Calculated properties

formula, space group, theory, result, lab value
tetragonal F6 Li1 Mn1 Tl2, No. 139, HSE06, maximum absolute local magnetic moment on Mn (atomic-sphere integration) 3.31 μ_B, -
double perovskite strontium nickel molybdate, No. 87, HSE06, maximum absolute local magnetic moment on Ni (atomic-sphere integration) 1.72 μ_B, "ordered moment = 1.92 μB (for Ni, 2 K, neutron powder diffraction)"
triclinic F8 Pb2 W1, No. 2, HSE06, maximum absolute local magnetic moment on W (atomic-sphere integration) 0.91 μ_B, -
C5H5Cl2CuNO, P21/c, HSE06, maximum absolute local magnetic moment on Cu (atomic-sphere integration) 0.69 μ_B, -